Computed values

| Crystal | Symmetry | Theory | Result | experimental value |
|---|---|---|---|---|
| intermetallic TiMnRh₂ | #123 | DFT (r2SCAN) | highest magnetic moment on any atom 3.97 μB; saturation magnetization 0.99 T; magnitude of the spin polarization at the Fermi level 26 %; energy by which FM order is favored over the best competing order 14 meV per magnetic atom | - |
| tetragonal Fe₃B | #82 | DFT (r2SCAN) | average volume per atom 9.9 Å3/atom | - |
| RbC₃F | #166 | r2SCAN+rVV10 | calculated density 3.12 g/cm^3; cohesive energy per atom 6.03 eV atom⁻¹ | - |
| chromium ruthenium bromide CrRuBr₆ | #13 | r2SCAN+U+rVV10 | average volume per atom 26.6 Å3/atom | - |
| intermetallic LaNi₃Pt₂ | #65 | DFT (r2SCAN) | highest magnetic moment on any atom 0.62 μB; saturation magnetization 0.20 T; magnitude of the spin polarization at the Fermi level 49 %; energy by which FM order is favored over the best competing order 22 meV per magnetic atom | - |
| Li₂MgSiO₄ | #7 | DFT (PBE) | formation energy from the elements -2.60 eV atom⁻¹ | - |
| NaHSe | P21/m | DFT (r2SCAN) | average volume per atom 19.3 Å3/atom | - |
| knebelite (MnFeSiO₄) | - | r2SCAN+U | formation energy from the elements -2.36 eV atom⁻¹ | - |
| chromium vanadium selenide Cr₂V₃Se₆ | #148 | DFT (r2SCAN) | highest magnetic moment on any atom 3.04 μB; saturation magnetization 0.49 T; energy by which FM order is favored over the best competing order -84 meV per magnetic atom | - |
| ZrGeO₄ | #141 | DFT (r2SCAN) | bulk modulus 212 GPa | ZrGeO4 (I41/a): bulk modulus = 238 GPa (high-pressure angle-dispersive powder X-ray diffraction) |
| Sr2CuH6 | Fm-3m | DFT (r2SCAN) | average volume per atom 11.4 Å3/atom | - |
| calcium copper zinc phosphide Ca₄Cu₃Zn₂P₅ | #194 | DD-r2SCANH with spin-orbit coupling | computed band gap E_g 0.54 eV | - |